DFT results

PBE run on Sb2Te3, ultrathin sheet finished: EA = 4.4 eV
PBE run on zinc-blende GaP(1 1 0), 9.6 Å thin film finished: EA = 4.4 eV; vs experimental value: electron affinity = 3.74 eV ((110) face, photoemission ionisation energy less the band gap)
r2SCAN run on rhombohedral CdMgO2(10-10) (R-3m), 3.6 Å thin film finished: EA = 4.2 eV
HSEsol run on trigonal TiSiC2(11-20) (P3m1), 4.9 Å thin film finished: EA = 3.5 eV
r2SCAN run on MgZn2O3, film, in (010) orientation,, approximately 15 Å thick, {110} in cubic notation, with cobalt replacing the outermost zinc finished: EA = 4.6 eV
LDA run on rhombohedral InGaS2 (R3m), ultrathin sheet, N = 2 layers (remark: doubtful) finished: EA = 4.4 eV
LDA run on tetragonal CaMoO4(0 0 1) (I4_1/a), 11.1 Å thin film finished: EA = 4.3 eV
LDA run on orthorhombic MgPbS2(0 1 0) (Pmmn), 17.1 Å thin film finished: EA = 3.5 eV
PBE0@PBE run on Pb2SSe (R-3m), (11-20) surface, 8.6 Å film finished: EA = 3.0 eV
HSE06@PBE run on quartz (SiO2) (P3_221), (0001) surface plane, 9.2 Å thin film finished: EA = 4.3 eV; vs experimental value: SiO2 (amorphous): electron affinity = 0.9 eV (298 K)
r2SCAN run on monoclinic Na6ZnSn2(0 1 0) (C2/m), 11.0 Å thin film finished: EA = 3.0 eV
LDA run on cubic AlSb(1 1 0) (F-43m), 13.1 Å thin film finished: EA = 4.4 eV; vs experimental value: electron affinity = 3.65 eV (single crystal, (110) face, photoelectric threshold minus gap)
r2SCAN+rVV10 run on c-BN(1 1 0), 7.6 Å thin film finished: EA = 3.8 eV; vs experimental value: BN (cubic, F-43m): electron affinity = -0.3 eV
r2SCAN run on MgZn4S5, film, in (11-20) orientation,, ~8 Å thick, indexed on the ordered crystal's axes finished: EA = 3.3 eV
vdW-DF-cx run on α-SnS (Pnma), ultrathin sheet, number of layers: 1 finished: EA = 3.1 eV; vs experimental value: SnS (Pnma): electron affinity = 3.65 eV (single crystal, 300 K, XPS and IPES)
PBEsol run on tetragonal HfO2(1 0 0) (P4_2/nmc), 5.3 Å thin film finished: EA = 2.1 eV; vs experimental value: HfO2 (phase not stated): electron affinity = 2.5 eV
r2SCAN run on tetragonal InAlP2(1 0 0) (P-4m2), 10.0 Å thin film finished: EA = 4.3 eV
PBE0@PBE run on orthorhombic MgGeO2(0 0 1) (Pnma), 15.1 Å thin film finished: EA = 3.1 eV
WC run on tetragonal MgHg2Te3(1 0 0) (I-4m2), 9.2 Å thin film finished: EA = 4.2 eV
RPBE+D3(BJ) run on monoclinic BiSbTe3 (P2_1/m), ultrathin sheet, N = 2 layers finished: EA = 4.3 eV
HSE06@PBE run on orthorhombic Ga4AlP5(1 0 0) (Imm2), 7.8 Å thin film finished: EA = 3.9 eV
PBEsol run on trigonal ScGaN2(11-20) (P3m1), 6.7 Å thin film finished: EA = 2.5 eV
PBE run on theta-Al2O3(1 1 0) (C2/m), 5.7 Å thin film finished: EA = 3.3 eV; vs experimental value: Al2O3 (amorphous): electron affinity = 3 eV
HSE06@PBE run on 3R-MoS2, ultrathin sheet, number of layers: 1 (remark: doubtful: the step to a band edge, which was taken from another method's bands, may not hold here) finished: EA = 3.8 eV; vs experimental value: MoS2 (P63/mmc): electron affinity = 4 eV
PBE run on InAlPAs (P3m1), (11-20) surface, 6.2 Å film finished: EA = 4.5 eV
PBE+D3(BJ) run on monoclinic Ga3Se2S (Cm), ultrathin sheet, N = 2 layers (remark: doubtful) finished: EA = 4.2 eV
PBE run on orthorhombic ZnSiN2 (Pna21), (100) surface, 10.5 Å film finished: EA = 3.5 eV
HSE06@PBE run on orthorhombic InGaAlAs3(0 1 0) (Imm2), 10.4 Å thin film finished: EA = 3.9 eV
PBE+D4+U run on CdZnCl4, sheet finished: EA = 3.8 eV
LDA run on monoclinic MgCd4STe4(0 1 0) (Cm), 4.6 Å thin film finished: EA = 3.5 eV
revPBE+D3(BJ) run on rhombohedral InSbTe3 (R3m), ultrathin sheet, N = 2 layers (remark: doubtful) finished: EA = 5.0 eV
PBE run on trigonal Cd3Zn3TeS2Se3(10-10) (P31m), 18.9 Å thin film finished: EA = 4.3 eV